Calculated properties

A15 niobium-three-tin [Pm-3n], +2.4% uniaxial deformation along [001] | PBEsol | mean atomic volume 18.3 Å3/atom; vs measured: unstrained Nb3Sn (Pm-3n): volume = 18.33 Å³/atom (diffraction)
Fe<sub>4</sub>CoNi<sub>2</sub> [Fmm2], (001) biaxial strain, ε = +3% | PBEsol | distance from Co to its farthest first-shell neighbor 2.492 angstrom | strain component in the direction normal to (001) -2.397 %
Mn<sub>3</sub>Ga [Pmm2] | HSE06 | ν<sub>H</sub> 0.236 | polycrystalline P-wave velocity 4.255 km/s | aggregate shear-wave velocity V<sub>S</sub> 2.500 km/s | Debye temperature from elastic constants 323.0 K
Na<sub>2</sub>H<sub>16</sub>SO<sub>12</sub> [P-1], +2.25% (001) biaxial strain, out-of-plane dimension fixed | HSE06+D3 | mean nearest-neighbour distance 1.146 angstrom | shortest Na nearest-neighbour distance 2.363 angstrom | distance from Na to its farthest first-shell neighbor 2.665 angstrom